With GLLB-SC, we obtain for GeSi2O6 (C2) (+2.4% uniaxial strain along [001], other dimensions held) (remark: doubtful) a hole effective mass mh* harmonically averaged over directions of 4.493 mₑ.
Calculations on tetragonal Pb2SSe (No. 129) (biaxially strained by +0.75% in the (001) plane) with DFT-r2SCAN yield a hole effective mass mh* harmonically averaged over directions of 0.154 mₑ, an energy relative to the unstrained structure of 1.357 meV atom⁻¹ and a mean in-plane stress (negative in compression) of 1.055 GPa.
With DFT-PBEsol, we obtain for trigonal Na2SeO3 (No. 150) (biaxially strained by +0.75% in the (0001) plane) a hole effective mass mh* harmonically averaged over directions of 7.001 mₑ, an energy relative to the unstrained structure of 0.364 meV atom⁻¹ and a mean in-plane stress (negative in compression) of 0.773 GPa.
Calculations on Zn2SnGeO6 (R3) (+0.75% biaxial strain in the (0001) plane) with DFT-r2SCAN yield a hole effective mass mh* harmonically averaged over directions of 2.559 mₑ, an energy relative to the unstrained structure of 1.483 meV atom⁻¹ and a mean in-plane stress (negative in compression) of 3.164 GPa.
With DFT-PBE, we obtain for monoclinic Si3Ge3N8 (No. 6) (biaxially strained by +1.2% in the (001) plane) a hole effective mass mh* harmonically averaged over directions of 1.229 mₑ and a mean in-plane stress (negative in compression) of 4.495 GPa.
With DFT-PBEsol, we obtain for rhombohedral ScGaO3 (No. 155) (remark: doubtful) a hole effective mass mh* harmonically averaged over directions of 1.371 mₑ.
With DFT-r2SCAN, we obtain for cubic Ga3AlP4 (No. 215) (biaxially strained by -2.4% in the (001) plane) a hole effective mass mh* harmonically averaged over directions of 0.266 mₑ, an energy relative to the unstrained structure of 11.44 meV atom⁻¹ and a mean in-plane stress (negative in compression) of -3.797 GPa.
In the lab, FeLaO3 (Pnma) at ambient pressure shows an ordered moment of 4 μB (for Fe, 290 K, neutron powder diffraction). Calculations on rhombohedral FeLaO3 (at 4 GPa) with DFT-PBE yield a hole effective mass mh* harmonically averaged over directions of 0.604 mₑ and a max. atomic spin moment ms of 3.882 Bohr magnetons.